r2SCAN gives Ba2NbIrO6 (No. 225) a V/N of 13 Å³ per atom.
LDA predicts that Bi$_3$S$_3$O$_2$ (I4/mmm) has a V/N of 20 Å³ per atom. Measurements on it find a volume of 20.31 Å³/atom (diffraction).
vdW-DF-C09 predicts that Pb4ZnS4Se (R3m) has a theoretical energy band gap of 0.8 eV.
PET-OMat-S (machine-learned potential) predicts that Cr2HfZr2S8 (C2/m) has a bulk modulus B$_0$ of 45 GPa.